Computed values

compound	space group	method	B$_{0}$ [GPa]	experimental value
Cu2Ti3O8	C2/m	r²SCAN+U	143	-
Y$_{2}$AsN$_{3}$	Cm, monoclinic	r2SCAN	120	-
BeSiSb2	I-42d	r2SCAN	62	-
magnesium cadmium sulfide (MgCd$_{2}$S$_{3}$)	Cmc2$_{1}$, orthorhombic	r2SCAN	60	-
Ti$_{3}$C$_{2}$Cl$_{2}$	R$\bar{3}$m, rhombohedral	r2SCAN	58	-
RbKCa2W2Re2O16	P2	r2SCAN	47	-
tetragonal lead titanate	-	r²SCAN+rVV10	90	bulk modulus 88 GPa (tetragonal perovskite, single crystal, Brillouin light scattering)
CaHfSi$_{2}$O$_{7}$	C2, monoclinic	r2SCAN	152	-
BaZrPo3	Pnma	r²SCAN+rVV10	36	-
niobium beryllium carbide (Nb$_{4}$Be$_{2}$C$_{5}$)	P$\bar{3}$m1, trigonal	r2SCAN	285	-
lithium indium molybdenum fluoride (LiIn$_{2}$MoF$_{6}$)	Fm$\bar{3}$m, cubic	r²SCAN+U	50	-
KAu	Fm-3m	r²SCAN+rVV10	15	-
lithium yttrium aluminum sulfide (LiY$_{6}$Al$_{3}$S$_{14}$)	P3, trigonal	r2SCAN	65	-
Ca2FeMo3O12	C2/c	r²SCAN+U	90	-
Hg4As3P5	P1	r²SCAN+rVV10	58	-
indium bismuthide (InBi)	P$\bar{6}$m2, hexagonal	r²SCAN+rVV10	48	-
molybdenum silicide (Mo$_{2}$Si)	P6$_{2}$22, hexagonal	r2SCAN	261	-
spinel Y$_{2}$ZnS$_{4}$	-	r²SCAN+rVV10	74	-
bismuth triborate (BiB$_{3}$O$_{6}$)	Pca2$_{1}$, orthorhombic	r2SCAN	148	BiB3O6 (C2): bulk modulus 38 GPa (high-pressure powder XRD)
Sm-Ir compound Sm$_{5}$Ir$_{3}$	P4/ncc, tetragonal	r2SCAN	82	-
Ta2Nb2V7Ge	P-3m1	r2SCAN	197	-
nickel dioxide (NiO$_{2}$)	Pnnm, orthorhombic	r²SCAN+U	181	-
rubidium thallium cadmium selenide (RbTlCdSe$_{3}$)	C2, monoclinic	r²SCAN+rVV10	27	-
Ba-Pt compound BaPt	P6$_{3}$/mmc, hexagonal	r²SCAN+rVV10	58	-